First-principles data

1. rubidium copper chromium telluride RbCuCrTe2 (I-4m2): r2SCAN meta-GGA ΔHf -0.6 eV/atom
2. Ti-Pt-Cu-Al compound Ti2PtCuAl2 (P-6m2), uniaxially strained by -1.6% along [1-100]: EAM (force field) E(ε) − E(0) 0.912 meV/atom, σ (uniaxial, tension positive) -1.185 GPa
3. C24Cl16N2 (P21/c): SevenNet-l3i5+D3(BJ) (machine-learned potential) cell volume per atom 18 Å³ per atom
4. C17H15NO4 (P1), at 1.5 GPa: HSE06+D3 cell volume per atom 9 Å³ per atom; vs expt.: C17H15NO4 (P1) at ambient pressure: volume 10.02 Å³/atom (293 K, diffraction)
5. Mg2MoInO6 (R3), +2% biaxial strain in the (0001) plane, other dimensions held: DFT-LDA largest local magnetic moment (spin contribution) 0.683 Bohr magnetons
6. Ag-Al compound Ag3Al5 (Pmmm): DFT (PBEsol) electronic DOS in a window of about ±0.2 eV centered on the Fermi energy 0.326 states/eV per atom
7. V-Au compound VAu3 (Pm-3m), lattice parameters set to VPt3 values: DFT-LDA magnetization M 0.8 μB per atom
8. Fe-Co-Ni compound FeCo10Ni (Pmm2), at a pressure of 20 GPa: HSE06 hybrid DFT calculated bandgap 0.0 eV
9. CuAg7 (Fm-3m), -1% biaxial strain in the (100) plane: DFT (PBEsol) electronic DOS in a window of about ±0.2 eV centered on the Fermi energy 0.272 states/eV per atom, E(ε) − E(0) 2.224 meV/atom, half-trace of the in-plane stress tensor (compression negative) -2.123 GPa
10. ordered HgS0.25Te0.75 (P3m1): DFT (PBEsol) (remark: without LO-TO splitting) ω_max(Γ) 238 1/cm
11. CCl3F3Ge (C2/m): BEEF-vdW (remark: doubtful) reciprocal of the direction-averaged inverse hole effective mass 3.351 m0
12. AlSi4Mo5 (P4/mmm): DFT-LDA calculated bandgap 0.0 eV